First-principles data

In experiments on CdO (Fm-3m), the smallest direct gap is 2.22 eV (polycrystal, optical, degenerate n-type, annealed at 800 C, Burstein-shifted, photocurrent spectroscopy). At the DFT-HSE06 level, CdO (I4/m) shows a computed direct band gap of 1.616 eV.
At the HSEsol level, Mg2Be3STe4 (R3m) shows a computed direct band gap of 2.054 eV.
According to DFT-HSE06, HgBiOTe (C2) has a computed direct band gap of 1.633 eV.
As measured, unstrained Ca3Ti2O7 (Cmc21) has a band gap of 3.94 eV (single crystal, 300 K, optical absorption). According to vdW-DF-C09, Ca3Ti2O7 (I4/mmm) (on the lattice of Sr3Ti2O7) has a computed direct band gap of 2.284 eV.
According to N12-SX, Ca3WO6 (C2/m) (+1.5% uniaxial strain along [100]) has a computed direct band gap of 4.798 eV.
At the DFT (LDA) level, H2HgF4 (C2/m) (at 6 GPa) shows a computed direct band gap of 2.403 eV.
At the DFT-r2SCAN level, BeZn3O4 (I-42m) (at 2.5 GPa) shows a computed direct band gap of 2.176 eV.
At the DFT-HSE06 level, ordered In0.75Al0.25Sb (R3m) shows a computed direct band gap of 0.681 eV.
At the mBJ level, ordered CuIn0.5Ga0.5O2 (C2/m) shows a computed direct band gap of 1.034 eV.
At the r2SCAN0 level, ordered Mg0.4Cd0.6S0.2Se0.8 (R3m) (+1.5% biaxial strain in the (0001) plane) shows a computed direct band gap of 2.975 eV.
According to r2SCAN+rVV10, Sn2PtSe6 (P-31m) (+0.75% biaxial strain in the (0001) plane) has a computed direct band gap of 1.237 eV.
In experiments on unstrained RuSi (P213), the band gap is 0.26 eV (electrical transport). According to DFT-HSE06, B20 RuSi (+0.75% biaxial strain in the (001) plane) has a computed direct band gap of 0.881 eV, a strain energy of 1.533 meV/atom and a half-trace of the in-plane stress tensor (compression negative) of 2.655 GPa.
According to r2SCAN0, CuAgZnGeS4 (I-4) (on the lattice of CuAgZnSnS4) has a computed direct band gap of 2.399 eV.
According to DFT-r2SCAN, Na3TaSSe3 (R3m) has a computed direct band gap of 3.286 eV.
As measured, unstrained CdSe (α, P63mc) has a band gap of 1.74 eV (298 K). According to DFT-HSE06, wurtzite CdSe (-1% biaxial strain in the (10-10) plane) has a computed direct band gap of 1.575 eV.
According to DFT-HSE06, KNaMgTe2 (I-4m2) has a computed direct band gap of 2.637 eV.
At the HSE06+D3(BJ) level, ZrPb2S5Se (P3m1) (on the lattice of ZrSn2S5Se) shows a computed direct band gap of 1.020 eV.
At the DFT-HSE06 level, ordered In0.2Al0.8Sb (Cm) shows a computed direct band gap of 1.804 eV, a directionally averaged hole effective mass (harmonic mean) of 0.180 m_0, a G_VRH of 30.75 GPa, an E_Hill of 77.45 GPa, a Hill-averaged Poisson ratio of 0.259 and a Vickers hardness (empirical model) of 4.643 GPa.
When AlN (F-43m) is measured, the smallest direct gap is 5.93 eV (film, spectroscopic ellipsometry). According to M08-SO, AlN (F-43m) (+2.4% shear strain between [001] and [110]) has a computed direct band gap of 8.401 eV.
At the HSE06+D3 level, TiP2O6F2 (P-3m1) (-0.75% biaxial strain in the (0001) plane) shows a computed direct band gap of 4.185 eV, a strain energy of 1.398 meV/atom and a half-trace of the in-plane stress tensor (compression negative) of -1.984 GPa.
According to r2SCANh, BeCu2Br4 (I-42m) has a computed direct band gap of 3.249 eV.
At the DFT-HSE06 level, Ba2Sc2O5 (P4/mmm) (at 3 GPa) shows a computed direct band gap of 2.987 eV.
According to DFT-PBEsol, ordered Mg0.25Cd0.25Zn0.5S (Cm) (+1.6% biaxial strain in the (001) plane) has a computed direct band gap of 1.839 eV.
According to DD-r2SCANH, K3F2Br (Immm) has a computed direct band gap of 8.446 eV.
When InN (P63mc) is measured, the band gap is 0.7 eV (wurtzite, 298 K, approximate). According to HSE12s, w-InN has a computed direct band gap of 0.820 eV.
At the DFT-HSE06 level, CsBrF2 (R-3m) (+1.5% biaxial strain in the (0001) plane) shows a computed direct band gap of 4.899 eV.
At the DFT-HSE06 level, HfZr2Co3Zn3In3 (Imm2) (+1% biaxial strain in the (001) plane) (remark: doubtful: the gap is so narrow that the bands may be crossed or inverted) shows a computed direct band gap of 0.376 eV.
Experiment gives unstrained GaN (P63mc) a band gap of 3.36 eV (300 K, direct). According to WC, wurtzite GaN (P63mc) (+3% shear strain between [0001] and [1-100]) has a computed direct band gap of 1.806 eV.
At the DFT-r2SCAN level, BaZn2O3 (Immm) shows a computed direct band gap of 2.640 eV.
According to DFT-HSE06, Li3HF2 (Immm) has a computed direct band gap of 7.362 eV.
According to DFT-HSE06, Ba2ReH7 (Cm) (+0.8% biaxial strain in the (001) plane) has a computed direct band gap of 2.657 eV.
At the DFT-HSE06 level, NaLi2AgI4 (I-42m) shows a computed direct band gap of 4.242 eV.